{"compound": "rhombohedral gallium fluoride", "method": "DFT (PBE)", "formation energy per atom [eV per atom]": -2.6, "experiment": "formation enthalpy -1163 kJ/mol, or -3.0134 eV/atom (298 K)"}
{"compound": "kagome-staircase nickel orthovanadate", "method": "B3LYP", "elastic stiffness constant C33 [GPa]": 226, "elastic stiffness constant C44 [GPa]": 66.0, "elastic stiffness constant C66 [GPa]": 62.0}
{"compound": "kagome Fe3Sn2", "method": "HSEsol", "unit-cell parameter a [angstrom]": 5.319, "c [angstrom]": 20.281, "experiment": "a = 5.344, c = 19.845 Å (rhombohedral)"}
{"compound": "cubic lanthanum oxide", "space_group": "Ia-3, #206", "method": "vdW-DF2", "atomic volume [Å³ per atom]": 20, "experiment": "volume 18.62 Å³/atom (diffraction)"}
{"compound": "wolframite indium tantalate", "method": "r2SCAN, corrected for spin-orbit coupling", "formation energy per atom [eV per atom]": -2.6}
{"compound": "lead", "space_group": "Fm-3m, #225", "method": "vdW-DF2", "elastic stiffness constant C33 [GPa]": 37.9, "elastic stiffness constant C44 [GPa]": 12.2, "elastic stiffness constant C66 [GPa]": 12.2, "experiment": "C44 14 GPa (single crystal, 298 K)"}
{"compound": "åkermanite (dicalcium magnesium disilicate)", "method": "PBE+D3", "static k value": 12, "experiment": "static permittivity 11.83 (in the basal plane, two-terminal capacitance at 1 MHz)"}
{"compound": "Ba3Cr2O8", "space_group": "R-3m", "system": "on the r2SCAN+U structure", "method": "r2SCAN+U with independent particles and r2SCAN+U's gap", "high-frequency dielectric constant": 5.14}